{"compound": "TiSi3O8", "space_group": "C2/m", "method": "revTPSS", "remark": "doubtful", "mean electron effective mass [m_e]": 2.41}
{"compound": "La2ScTiO6", "space_group": "P4/mmm", "method": "MACE-MPA-0 (machine-learned potential)", "formation energy [eV/atom]": -3.44}
{"compound": "Sb", "space_group": "Im-3m", "method": "SCAN", "density of states within about 0.2 eV of the Fermi level [states/eV per atom]": 0.581, "mean Fermi velocity [10⁵ m/s]": 14.95}
{"compound": "intermetallic FeCoNi2", "space_group": "Pmm2", "system": "uniaxial strain ∥ [001]: +1%, transverse dimensions constant", "method": "r2SCAN", "density of states within about 0.2 eV of the Fermi level [states/eV per atom]": 0.902, "mean Fermi velocity [10⁵ m/s]": 2.955, "spin polarisation near the Fermi level [%]": -67.81, "largest spin moment on one atom [μB]": 2.975}
{"compound": "layered alpha-AlLiO2", "system": "(0001) plane strained biaxially by -0.75%", "method": "PBEsol", "mean electron effective mass [m_e]": 0.53}
{"compound": "Co2Cu2InGa", "space_group": "P-6m2", "method": "PBE", "density of states at the Fermi level [states/eV per atom]": 0.561, "spin polarisation near the Fermi level [%]": -21.33, "largest spin moment on one atom [μB]": 1.105}
{"compound": "PbSrHf2O6", "space_group": "I-42m", "method": "revPBE", "remark": "doubtful: it includes the strain energy of another functional's geometry", "formation energy [eV/atom]": -2.90}
{"compound": "NbVN2", "space_group": "Pmm2", "system": "+1.6% biaxial strain in the (001) plane, other dimensions held", "method": "SevenNet-l3i5 (machine-learned potential)", "energy relative to the unstrained cell [meV/atom]": 10.10, "mean in-plane stress, positive in tension [GPa]": 9.651}
{"compound": "V8CO", "space_group": "P4/mmm", "system": "at 6 GPa", "method": "LDA", "volume [Å³/atom]": 11.4}
{"compound": "NaNbO3", "space_group": "Pm-3m", "method": "PBE+D3(BJ)-ATM", "bulk modulus [GPa]": 188, "experiment": "NaNbO3 (Pbcm): bulk modulus = 157.5 GPa (298 K)"}
{"compound": "hcp Y", "space_group": "P63/mmc", "system": "uniaxial strain ∥ [11-20]: +1.5%, transverse dimensions constant", "method": "PBEsol", "density of states within about 0.2 eV of the Fermi level [states/eV per atom]": 1.937, "mean Fermi velocity [10⁵ m/s]": 2.624, "energy relative to the unstrained cell [meV/atom]": 1.268, "uniaxial stress, positive in tension [GPa]": 1.094}
{"compound": "iron cobalt nitride Fe2Co2N", "space_group": "P4/mmm", "system": "(001) plane strained biaxially by -3.6%", "method": "PBE", "net magnetic moment [μB/atom]": 1.48}
{"compound": "strontium zirconium niobium oxide Sr2ZrNbO6", "space_group": "P4/mmm", "method": "r2SCAN", "calculated band gap [eV]": 0.00}
{"compound": "zinc tin oxide ZnSnO2", "space_group": "P4mm", "method": "r²SCAN+D3(BJ)", "mean electron effective mass [m_e]": 0.53}
{"compound": "strontium titanium niobium oxide Sr2TiNbO6", "space_group": "P4/mmm", "system": "-1.6% strain applied along the [001] axis", "method": "PBEsol", "lattice constant a [Å]": 3.972, "lattice constant c [Å]": 7.792, "density [g/cm³]": 5.564, "mean distance to the nearest neighbour [Å]": 2.109, "shortest distance from O to its first shell of neighbours [Å]": 1.929, "longest distance from O to its first shell of neighbours [Å]": 1.986}
{"compound": "LaLi2AlO4", "space_group": "C2/m", "system": "at 10 GPa", "method": "PBEsol", "hole mass (harmonic mean over directions) [m_e]": 1.318}
{"compound": "ordered Ge0.5Si0.5C", "space_group": "P-6m2", "system": "+1% strain applied along the [0001] axis", "method": "vdW-DF-cx", "volume [Å³/atom]": 15.2}
{"compound": "PbMg3S2Se2", "space_group": "Cmmm", "method": "AM05", "lowest optical phonon at the zone centre (negative if imaginary) [cm⁻¹]": 68.01}
{"compound": "gallium carbide GaC6", "space_group": "P6/mmm", "method": "PET-OMat-S (machine-learned potential)", "remark": "doubtful: it relaxed to a cell whose proportions differ from the given one's by over 8%", "formation energy [eV/atom]": 0.15}
{"compound": "ordered LiTa0.5Nb0.5O3", "space_group": "Amm2", "method": "HSE06@PBE", "calculated smallest direct gap [eV]": 5.461}
{"compound": "ruthenium nickel chloride RuNiCl6", "system": "2D sheet, under an in-plane biaxial strain of -1%", "method": "LDA", "electron affinity [eV]": 5.80}
{"compound": "Sc3In2N5", "space_group": "C2/m", "system": "-0.5% uniaxial strain along [001]", "method": "PBEsol", "lattice constant a [Å]": 10.65, "lattice constant b [Å]": 3.225, "lattice constant c [Å]": 7.794, "density [g/cm³]": 6.153, "mean distance to the nearest neighbour [Å]": 2.232, "shortest distance from Sc to its first shell of neighbours [Å]": 2.199}
{"compound": "intermetallic IrCuAl2", "space_group": "P4/mmm", "system": "cell parameters taken from CoCuAl2", "method": "PBE", "density of states within about 0.2 eV of the Fermi level [states/eV per atom]": 0.246, "mean Fermi velocity [10⁵ m/s]": 7.652}
{"compound": "ordered GaSe0.5S0.5", "system": "2D sheet", "method": "r²SCAN+rVV10", "remark": "doubtful", "electron affinity [eV]": 3.72}
{"compound": "Ruddlesden-Popper TiSr2O4", "space_group": "I4/mmm", "system": "at 15 GPa", "method": "PBE", "volume [Å³/atom]": 12.7, "experiment": "TiSr2O4 (I4/mmm) at ambient pressure: volume = 13.58 Å³/atom (diffraction)"}
{"compound": "C54 NbSi2", "space_group": "Fddd", "method": "CHGNet 0.3.0 (machine-learned potential)", "volume [Å³/atom]": 14.7, "experiment": "NbSi2 (P6222): volume = 14.60 Å³/atom (diffraction)"}
{"compound": "yttrium gallium nitride Y3GaN4", "space_group": "R-3m", "system": "cell parameters taken from Y3ScN4", "method": "B3LYP", "calculated band gap [eV]": 2.17}
{"compound": "ordered PbZr0.5Ti0.5O3", "space_group": "P4/mmm", "method": "SevenNet-l3i5 (machine-learned potential)", "volume [Å³/atom]": 13.8}
{"compound": "CuAu-I-type GaSb0.5As0.5", "system": "shear strain of +3.38% between the [110] and [001] directions", "method": "PBEsol", "energy relative to the unstrained cell [meV/atom]": 3.856, "shear stress [GPa]": 1.443}
{"compound": "Ag4AsBr", "space_group": "R-3m", "method": "PET-MAD-S 1.6 (machine-learned potential)", "lowest optical phonon at the zone centre (negative if imaginary) [cm⁻¹]": -34.61}
{"compound": "Al2B2N3As", "space_group": "Amm2", "method": "PBEsol", "formation energy [eV/atom]": -0.38}
{"compound": "ordered Ga1.5Al0.5NP", "space_group": "Cm", "method": "LDA", "remark": "doubtful: it includes the strain energy of another functional's geometry", "formation energy [eV/atom]": -0.38}